compound; space group; case; functional; remark; result; measured
tetragonal Cs4FeSbCl12; P4/mmm; -; r²SCAN+U+rVV10; -; "density 3.54 g/cm³; energy above competing phases -31 meV/atom"; -
tetragonal EuTa2O6; P4/mmm; -; PBE; -; bulk modulus 200 GPa; -
orthorhombic Bi2SiO5; Cmc2_1; -; r2SCAN; -; "mean voltage with Li down to 1.5 V 2.16 V; capacity for Li down to 1.5 V 306 mAh/g; change of volume with Li down to 1.5 V 61 %"; -
orthorhombic Ba2FeSbO6; Cmmm; -; r²SCAN+U; -; net moment 0.0 μB per atom; -
MnHf(BO3)2; R-3; -; PBEsol+U+V (U and V by linear response); -; largest moment of an atom by PBEsol+U+V 4.34 μB; -
scheelite YbPO4; -; -; r2SCAN; -; calculated least direct gap 0.64 eV; -
Th2Fe11Co6; R-3m; -; r2SCAN; -; "density 9.14 g/cm³; energy above competing phases 102 meV/atom; cohesive energy 4.87 eV/atom; states at Fermi level 0.54 per eV per atom"; -
tetragonal NdMnSbO; P4/nmm; -; r2SCAN; 4f moments left out; "largest atomic moment 4.04 μB; magnetisation 0.00 T; lead of parallel spins over the best other order -347 meV per magnetic atom"; -
Tl2Hg3S4; P3m1; -; r²SCAN+rVV10; -; energy of formation -0.2 eV per atom; -
hexagonal SrAlSbTe4; P6_3mc; -; r2SCAN; -; energy of formation -0.7 eV per atom; -
monoclinic NaCuFe2O4; Pc; -; r2SCAN; -; "density 4.41 g/cm³; energy above competing phases 53 meV/atom; cohesive energy 4.68 eV/atom"; -
CdZn(OH)4; P21; -; r²SCAN+D4; -; energy above competing phases 28 meV/atom; -
Li6CuO2(O2)4; Cm; -; PBE; -; "largest atomic moment 0.34 μB; magnetisation 0.07 T; size of the spin polarisation at Fermi level 31 %; lead of parallel spins over the best other order -2 meV per magnetic atom"; -
tetragonal URePN; P4/nmm; -; r2SCAN; -; "density 12.60 g/cm³; energy above competing phases 73 meV/atom; cohesive energy 6.34 eV/atom; states at Fermi level 0.70 per eV per atom"; -
monoclinic Na2CdO2; Cc; -; HSE06; -; energy of formation -1.2 eV per atom; -
Pt3Al; Pm-3m; -; the RPA on formation and cohesion (on PBEsol's orbitals); -; formation energy by the RPA -0.74 eV per atom; Pt3Al (P4/mbm): formation enthalpy = -280 kJ/mol (quoted from the de Boer 1988 and Pretorius 1991 compilations)
hexagonal TlPdF3; P6_3/mmc; -; r2SCAN; -; net moment 0.0 μB per atom; -
tetragonal SrMnGe2; I-4m2; -; r2SCAN; -; volume 22 Å³ per atom; -
monoclinic BaBeSi2O6; P2_1; start: r²SCAN; GW (G₀W₀@r²SCAN); -; calculated band gap 8.4 eV; -
rhombohedral MnI2; R-3m; -; r²SCAN+rVV10; -; energy of formation -0.8 eV per atom; MnI2 (P-3m1): formation enthalpy = -59.3 kcal/mol (298 K)
hexagonal AgI; P6_3/mmc; -; r²SCAN+D4; -; "density 6.76 g/cm³; energy above competing phases 126 meV/atom"; AgI (phase not stated): density = 5.67 g/cm³ (298 K)
monoclinic Li3Fe2CrO6; C2/m; -; r²SCAN+U; -; "largest atomic moment 3.98 μB; magnetisation 0.00 T; lead of parallel spins over the best other order -33 meV per magnetic atom"; -
monoclinic ZrSe3; P2_1/m; -; diffusion Monte Carlo on cohesion (with LDA's fixed nodes); -; cohesive energy by diffusion Monte Carlo 4.62 eV per atom; -
tetragonal LiIrPtZn; I4/mmm; -; r²SCAN+rVV10; -; "shear modulus 54.5 GPa; Young's modulus 148 GPa"; -